| Formula | Space group | Functional | Volume per atom [Å³/atom] | experiment |
|---|---|---|---|---|
| K3OCl | Pnma | DFT-PBE | 27.9 | - |
| CoK2MnS4 | C222 | DFT (r2SCAN) | 22.5 | - |
| AsNiZr2 | Pmmn | DFT (r2SCAN) | 17.6 | - |
| enargite-type Cu3S4Sb | - | HSEsol | 19.0 | Cu3S4Sb (I-42m): volume = 19.55 Å³/atom (diffraction) |
| AgBSe2 | I-42d | DFT (r2SCAN) | 19.1 | - |
| Ca6I10Pt | P-3m1 | DFT (r2SCAN) | 40.1 | - |
| Al2F7Na | I4/mmm | DFT (r2SCAN) | 9.8 | - |
| C3H4O2Se | P21 | r2SCAN+D4 | 11.2 | - |